Calculated properties

Formula; Symmetry; Case; experiment; Theory; Remark; Result
triclinic copper tungstate; -; -; ordered moment 0.67 μB (for Cu); AM05; "not the ground state; doubtful"; largest local magnetic moment (spin contribution) 0.067 μB
Ba2HoTaO6; I4/m; -; -; PBEsol; -; largest local magnetic moment (spin contribution) 3.838 μB
Ag2FeSnSe4; Pmn21; -; -; r2SCAN; -; largest local magnetic moment (spin contribution) 3.392 μB
monoclinic BeV2O6; No. 5; neutral beryllium self-interstitial (Be_i), 36-atom cell; -; PBEsol; doubtful: differences from other cells or methods may come from unequal k-meshes, smearings or other settings; largest local magnetic moment (spin contribution) 0.593 μB
monoclinic KFeAgF6; No. 5; (100) surface, 8.8 Å film; -; HSE06; -; largest local magnetic moment (spin contribution) 4.194 μB
monoclinic Ge4HfSnO8; No. 10; neutral germanium vacancy (VGe) (site 2 of 2), 42-atom cell; -; EV93; doubtful: the result may have an error that comes from the set-up or the analysis; largest local magnetic moment (spin contribution) 0.250 μB
Mn2Cr3FeO8; R-3m; neutral Mn vacancy, 28-atom cell; -; vdW-DF-cx; -; largest local magnetic moment (spin contribution) 4.265 μB
monoclinic SrAgCrTe3; No. 11; -; -; r2SCAN; -; largest local magnetic moment (spin contribution) 3.387 μB
K2AgSb; Cmcm; Se substituting for Sb, 12.5% Se; -; TASK; -; largest local magnetic moment (spin contribution) 0.056 μB
MgCu2-type PuAl2; -; -; -; r²SCAN+SOC; -; "largest local magnetic moment (spin contribution) 5.088 μB; largest single-atom μ_orb (magnitude) 1.815 μB"
triclinic ZrTaO4; No. 2; vanadium incorporated on the zirconium sublattice, 1 in 6; -; HSE03; -; largest local magnetic moment (spin contribution) 2.323 μB
MnZn2N3; Cmc21; (110) surface, 9.4 Å film; -; HISS; "not the ground state; doubtful: the result may have an error that comes from the set-up or the analysis"; largest local magnetic moment (spin contribution) 2.296 μB